Within RPBE+D3, AlP (aluminium phosphide) (No. 186) (constrained to the AlAs lattice) is found to have a shear modulus (VRH average) of 44.07 GPa, an E_Hill of 102.0 GPa, a stiffness matrix element C11 of 113.2 GPa, a stiffness matrix element C12 of 23.03 GPa and a stiffness matrix element C13 of 11.53 GPa. Within MACE-MPA-0 (machine-learned potential), GeTiCSn (No. 25) (remark: doubtful: it relaxed to a cell whose proportions differ from the given one's by over 8%) is found to have a shear modulus (VRH average) of 20.81 GPa and an E_Hill of 56.67 GPa. Within PET-OMAD-S (machine-learned potential), Sn2ZrSiGe4 (No. 8) (Cm atomic arrangement with 0% mixed pairs) is found to have a shear modulus (VRH average) of 20.02 GPa, an E_Hill of 53.95 GPa, a highest zone-center phonon frequency of the computed cell of 519.0 cm⁻¹, a Poisson's ratio (Hill) of 0.348, a longitudinal sound speed in the polycrystalline material of 3.961 km/s and a polycrystalline shear wave velocity of 1.914 km/s. Cd4S2SeTe (Pm) was studied in Stillinger-Weber (force field), where its shear modulus (VRH average) equals 31.18 GPa, its E_Hill equals 78.38 GPa, its Poisson's ratio (Hill) equals 0.257, its longitudinal sound speed in the polycrystalline material equals 4.198 km/s, its polycrystalline shear wave velocity equals 2.401 km/s and its Debye temperature ΘD from the average sound velocity equals 262.7 K. Within MACE-MPA-0 (machine-learned potential), Hf2MoVO8 (Cmm2) is found to have a shear modulus (VRH average) of 79.70 GPa, an E_Hill of 210.1 GPa, a Poisson's ratio (Hill) of 0.318, a longitudinal sound speed in the polycrystalline material of 6.435 km/s, a polycrystalline shear wave velocity of 3.325 km/s and a Debye temperature ΘD from the average sound velocity of 482.4 K. Within PET-MAD-S 1.6 (machine-learned potential), BeTiCTe (I212121) (remark: doubtful: it relaxed to a cell whose proportions differ from the given one's by over 8%) is found to have a shear modulus (VRH average) of 10.34 GPa, an E_Hill of 29.67 GPa, a Poisson's ratio (Hill) of 0.435, a longitudinal sound speed in the polycrystalline material of 4.389 km/s, a polycrystalline shear wave velocity of 1.492 km/s and a Debye temperature ΘD from the average sound velocity of 194.4 K. Al5P2As2Sb (No. 44) was studied in DFT-PBEsol, where its shear modulus (VRH average) equals 38.70 GPa, its E_Hill equals 98.67 GPa, its Poisson's ratio (Hill) equals 0.275, its empirical-model Hv equals 5.844 GPa and its longitudinal sound speed in the polycrystalline material equals 6.067 km/s. cubic YSn3 was studied in DFT-PBE, where its shear modulus (VRH average) equals 17.07 GPa, its E_Hill equals 46.56 GPa, its stiffness matrix element C11 equals 68.75 GPa, its stiffness matrix element C12 equals 51.23 GPa, its stiffness matrix element C44 equals 26.62 GPa and its ħω_p (directional average) equals 7.275 eV. Within PET-OMat-S (machine-learned potential), ordered RuGe0.25Si0.75 (No. 146) is found to have a shear modulus (VRH average) of 83.10 GPa, an E_Hill of 217.2 GPa, a stiffness matrix element C11 of 321.9 GPa, a stiffness matrix element C12 of 133.5 GPa, a stiffness matrix element C13 of 110.4 GPa and a stiffness matrix element C33 of 334.9 GPa. NbSnO4 (No. 65) was studied in SevenNet-0 (machine-learned potential), where its shear modulus (VRH average) equals 66.56 GPa and its E_Hill equals 178.0 GPa. Ti3NbN4 (No. 166) was studied in PET-OMat-S (machine-learned potential), where its shear modulus (VRH average) equals 137.6 GPa, its E_Hill equals 353.5 GPa, its stiffness matrix element C11 equals 446.8 GPa, its stiffness matrix element C12 equals 169.6 GPa, its stiffness matrix element C13 equals 203.7 GPa and its stiffness matrix element C33 equals 412.3 GPa. Within PET-MAD-S 1.6+D3(BJ) (machine-learned potential), In5GaP6 (No. 115) is found to have a shear modulus (VRH average) of 33.19 GPa, an E_Hill of 85.78 GPa, a stiffness matrix element C11 of 120.4 GPa, a stiffness matrix element C12 of 30.00 GPa, a stiffness matrix element C13 of 54.92 GPa and a stiffness matrix element C33 of 98.66 GPa. Within Stillinger-Weber (force field), CdHg2Zn2S5 (No. 44) is found to have a shear modulus (VRH average) of 27.95 GPa, an E_Hill of 74.33 GPa, a Poisson's ratio (Hill) of 0.330, a longitudinal sound speed in the polycrystalline material of 4.340 km/s, a polycrystalline shear wave velocity of 2.187 km/s and a Debye temperature ΘD from the average sound velocity of 257.2 K. Within DFT (LDA), diamond-cubic germanium is found to have a shear modulus (VRH average) of 50.66 GPa, an E_Hill of 122.6 GPa, a stiffness matrix element C11 of 120.0 GPa, a stiffness matrix element C12 of 45.76 GPa, a stiffness matrix element C44 of 62.41 GPa and a Poisson's ratio (Hill) of 0.210. As measured, it has a shear modulus of 54.5 GPa (isotropic aggregate from single-crystal data), a Young's modulus of 128 GPa, a C11 of 128.5 GPa (cubic, 298 K), a C12 of 48.3 GPa (single crystal, 298 K), a C44 of 67.1 GPa (single crystal, 298 K) and a Poisson's ratio of 0.207 (isotropic average of measured elastic constants). Within EAM (force field), fcc titanium is found to have a shear modulus (VRH average) of 46.54 GPa, an E_Hill of 121.7 GPa, a stiffness matrix element C11 of 143.2 GPa, a stiffness matrix element C12 of 86.52 GPa, a stiffness matrix element C44 of 64.91 GPa and a Poisson's ratio (Hill) of 0.308. Experimentally, Ti (hcp, P63/mmc) has a Young's modulus of 120 GPa and a Poisson's ratio of 0.34. Experimentally, Ti (α (hcp), P63/mmc) has a shear modulus of 45.6 GPa (293 K). Ni3Sn2Bi2 (No. 8) was studied in DFT (LDA), where its shear modulus (VRH average) equals 42.39 GPa, its E_Hill equals 112.6 GPa, its Poisson's ratio (Hill) equals 0.329, its longitudinal sound speed in the polycrystalline material equals 3.938 km/s, its polycrystalline shear wave velocity equals 1.990 km/s and its Debye temperature ΘD from the average sound velocity equals 251.5 K. ScAuCdAl (No. 216) was studied in PET-OMat-S (machine-learned potential), where its shear modulus (VRH average) equals 18.80 GPa, its E_Hill equals 52.54 GPa, its stiffness matrix element C11 equals 90.25 GPa, its stiffness matrix element C12 equals 83.19 GPa, its stiffness matrix element C44 equals 47.07 GPa and its Poisson's ratio (Hill) equals 0.398. Ga2Al2P3Sb (No. 6) was studied in GFN1-xTB (tight binding), where its shear modulus (VRH average) equals 33.99 GPa, its E_Hill equals 87.56 GPa, its Poisson's ratio (Hill) equals 0.288, its empirical-model Hv equals 5.133 GPa, its longitudinal sound speed in the polycrystalline material equals 5.557 km/s and its polycrystalline shear wave velocity equals 3.033 km/s. B2 CdAu was studied in PET-MAD-S 1.6 (machine-learned potential), where its shear modulus (VRH average) equals 13.34 GPa, its E_Hill equals 38.31 GPa, its stiffness matrix element C11 equals 103.1 GPa, its stiffness matrix element C12 equals 98.96 GPa, its stiffness matrix element C44 equals 35.22 GPa and its Poisson's ratio (Hill) equals 0.436. When it is measured, the C11 is 90.3 GPa (bcc, ordered, single crystal), the C12 is 82.9 GPa (bcc, ordered, single crystal) and the C44 is 43.9 GPa (bcc, ordered, single crystal). Within PET-OMat-S (machine-learned potential), CoF2 (cobalt difluoride) (No. 136) is found to have a shear modulus (VRH average) of 36.27 GPa, an E_Hill of 96.72 GPa, a Poisson's ratio (Hill) of 0.334, a longitudinal sound speed in the polycrystalline material of 5.725 km/s, a polycrystalline shear wave velocity of 2.861 km/s and a Debye temperature ΘD from the average sound velocity of 416.1 K. In experiments on it, the shear modulus is 37.71 GPa (rutile, 298 K, Hill average from single-crystal elastic constants, ultrasonic pulse), the Poisson's ratio is 0.347 (rutile, 298 K, Hill average from single-crystal elastic constants, ultrasonic pulse), the longitudinal speed of sound is 5.438 km/s (rutile, 298 K, isotropic Hill average from single-crystal elastic constants, resonance), the transverse speed of sound is 2.866 km/s (rutile, 298 K, isotropic Hill average from single-crystal elastic constants, ultrasonic pulse) and the Debye temperature is 428 K (from elastic constants). ordered AlP0.5As0.5 (No. 216) was studied in PET-OMAD-S (machine-learned potential), where its shear modulus (VRH average) equals 38.67 GPa, its E_Hill equals 99.15 GPa, its highest zone-center phonon frequency of the computed cell equals 410.6 cm⁻¹ and its total-energy difference E − E(ordered R3m) equals -0.097 meV/atom. Within PBE+SOC, rock-salt cesium fluoride is found to have a shear modulus (VRH average) of 11.85 GPa, an E_Hill of 30.62 GPa, a stiffness matrix element C11 of 46.30 GPa, a stiffness matrix element C12 of 13.71 GPa and a stiffness matrix element C44 of 9.55 GPa. In the lab, it shows a shear modulus of 9.61 GPa (NaCl structure, polycrystal, 298 K, Voigt-Reuss-Hill average of single-crystal constants, from single-crystal elastic constants), a Young's modulus of 25.41 GPa (NaCl structure, polycrystal, 298 K, Voigt-Reuss-Hill average of single-crystal constants, from single-crystal elastic constants), a C11 of 44.06 GPa (NaCl structure), a C12 of 13.8 GPa (NaCl structure) and a C44 of 7.03 GPa (NaCl structure, single crystal, 298 K, adiabatic, ultrasonic). zinc-blende SnC (F-43m) was studied in DFT-PBEsol, where its shear modulus (VRH average) equals 88.43 GPa, its E_Hill equals 218.1 GPa, its stiffness matrix element C11 equals 211.6 GPa, its stiffness matrix element C12 equals 98.42 GPa and its stiffness matrix element C44 equals 119.3 GPa. Mn2Fe2CoNi3 (No. 99) was studied in PET-OMat-S (machine-learned potential), where its shear modulus (VRH average) equals 84.76 GPa, its E_Hill equals 205.4 GPa, its stiffness matrix element C11 equals 248.6 GPa, its stiffness matrix element C12 equals -22.53 GPa, its stiffness matrix element C13 equals 106.7 GPa and its stiffness matrix element C33 equals 243.4 GPa.